## InGa3P2As2 (space group P3m1)
optB88-vdW results
remark: doubtful: the gap is so narrow that the bands may be crossed or inverted
calculated band gap: 0.11 eV

## TiNbWN3 (space group Cm)
HSE06 hybrid DFT results
calculated band gap: 0.00 eV

## Ca2Ga3Zn (space group Cm)
HSE06 hybrid DFT results
calculated band gap: 0.00 eV

## AgAlSe2 (space group P3m1)
DD-RSH-CAM results
calculated band gap: 1.91 eV
experimental value: AgAlSe2 (I-42d): band gap 2.55 eV

## Hf2WS2Se4 (space group C2, No. 5)
rVV10 results
calculated band gap: 0.00 eV

## ZrSe2 (space group P21/m, No. 11), in the unit cell of ZrS2
HSE06 hybrid DFT results
calculated band gap: 0.75 eV
experimental value: unstrained ZrSe2 (P-3m1): band gap 1.18 eV

## Zn2Cd2Se2TeS (space group P1)
HSE06 hybrid DFT results
calculated band gap: 1.81 eV

## InLa2CaN (space group P4/mmm, No. 123)
HSE06 hybrid DFT results
calculated band gap: 0.00 eV

## HfHgAg2STe3 (space group Cm, No. 8)
HSE06 hybrid DFT results
calculated band gap: 0.91 eV

## Pt2Ir3La (space group P6/mmm, No. 191), in the unit cell of LaIr3Ni2
HSE06 hybrid DFT results
calculated band gap: 0.00 eV

## hexagonal WO3 (space group P6/mmm, No. 191)
r2SCAN+SOC results
calculated band gap: 0.90 eV
experimental value: WO3 (hexagonal, P6/mmm): optical gap 3.17 eV (nanostructure, hydrothermal nanosheet film grown with 20% ethanol, UV-Vis Tauc plot)

## 4H-ZnS (space group P63mc, No. 186)
r2SCAN+D3(BJ) results
calculated band gap: 2.81 eV
experimental value: band gap 3.85 eV (4H)

## PtCs2F4Cl2 (space group I4/mmm, No. 139), under uniaxial strain of +2% in the [001] direction
MN12-SX results
calculated band gap: 3.88 eV

## Al2ZrGe (space group I4/mmm, No. 139)
HSE06 hybrid DFT results
calculated band gap: 0.00 eV

## ordered Mg0.25Zn0.75Se (space group R3m, No. 160), in the unit cell of CdZn3Se4
r2SCAN meta-GGA results
calculated band gap: 1.93 eV

## ordered K0.4Li0.6I (space group C2/m, No. 12)
HSE06 hybrid DFT results
calculated band gap: 4.91 eV

## ZnPt2Zr (space group P4/mmm, No. 123)
HSE12s results
calculated band gap: 0.00 eV

## In2SeBr2Cl2 (space group Fmmm, No. 69)
HSE06 hybrid DFT results
calculated band gap: 2.21 eV

## ScAl2N3 (space group I-4m2)
HSE06 hybrid DFT results
calculated band gap: 3.63 eV

## ZnNiLu2 (space group Fm-3m, No. 225)
HSE06 hybrid DFT results
calculated band gap: 0.00 eV

## ordered CsTaTe0.5S0.5Se2 (space group P1, No. 1), in the unit cell of Cs2V2TeSSe4
HSE06 hybrid DFT results
remark: doubtful
calculated band gap: 0.65 eV

## PtAu3 (space group I4/mmm, No. 139)
HSE06 hybrid DFT results
calculated band gap: 0.00 eV

## WSrBa2O6 (space group Fm-3m, No. 225), in the unit cell of Ba2CaWO6
DFT (PBEsol) results
calculated band gap: 2.90 eV

## CoMnZrGe (space group F-43m, No. 216), (001) in-plane biaxial strain of -1.5%
HSE06 hybrid DFT results
calculated band gap: 1.15 eV

## Mg2CaSb2 (space group P-3m1, No. 164), under uniaxial strain of +1.5% in the [11-20] direction
HSE06 hybrid DFT results
calculated band gap: 1.19 eV

## ordered Sn0.5Si0.5Ge2N4 (space group Pm, No. 6)
r2SCAN meta-GGA results
calculated band gap: 2.41 eV

## Zn3S2Te (space group I-4m2), +3.6% biaxial strain in the (001) plane, other dimensions held
DFT (PBEsol) results
calculated band gap: 0.98 eV

## FeN4 (space group P-1, No. 2)
PBEsol+DMFT results
calculated band gap: 0.00 eV

## ordered GaP0.5As0.25Sb0.25 (space group P-4m2, No. 115)
MGGAC results
calculated band gap: 1.47 eV

## CdCN2 (space group R-3m)
AM05 results
calculated band gap: 2.23 eV

## RhZr3Hf2 (space group R-3m, No. 166)
DFT-LDA results
calculated band gap: 0.00 eV

## RuPd3Al4 (space group Im-3m)
DFT (PBEsol) results
calculated band gap: 0.00 eV